Calculated properties

When BeMgO2 in P3m1 is calculated with HSE06@PBE, the calculated minimum direct energy gap is 6.122 eV.
We ran LAK on Ga6AlAs6Sb in Cm and found that its calculated minimum direct energy gap is 1.146 eV.
We ran HSE06@PBE on HfZrO4 in I41/a and found that its calculated minimum direct energy gap is 6.297 eV.
We ran PBE on Ca5As3H in P6_3/mcm (+2% (0001) biaxial strain) and found that its calculated minimum direct energy gap is 0.419 eV.
When KAuBrI in R3m (at p = 1.5 GPa) is calculated with PBE (remark: doubtful), the calculated minimum direct energy gap is 0.260 eV.
We ran HSE06 on TiCrS4 in P-6m2 (remark: doubtful) and found that its calculated minimum direct energy gap is 0.961 eV.
We ran HSEsol on Pb2SSe in P4/mmm (at p = 2 GPa) and found that its calculated minimum direct energy gap is 0.549 eV. When PbS0.5Se0.5 (alloy, Fm-3m) at ambient pressure is measured, the band gap is 0.33 eV (300 K).
When H2ZnSiO4 in Pm (on the lattice of H2CdSiO4) is calculated with PBE, the calculated minimum direct energy gap is 2.675 eV.
When cubic strontium hafnium oxide in Pm-3m (at p = 5 GPa) is calculated with HSEsol, the calculated minimum direct energy gap is 5.553 eV. In experiments on SrHfO3 (Pnma), the band gap is 6.1 eV (film, spectroscopic ellipsometry).
When La5ScO9 in P3m1 is calculated with PBE, the calculated minimum direct energy gap is 3.317 eV.
When ScB5N6 in P-62m is calculated with PBE+D3(BJ), the calculated minimum direct energy gap is 2.523 eV.
When Mg3ZnO4 in Pm-3m is calculated with HSE06@PBE, the calculated minimum direct energy gap is 5.164 eV.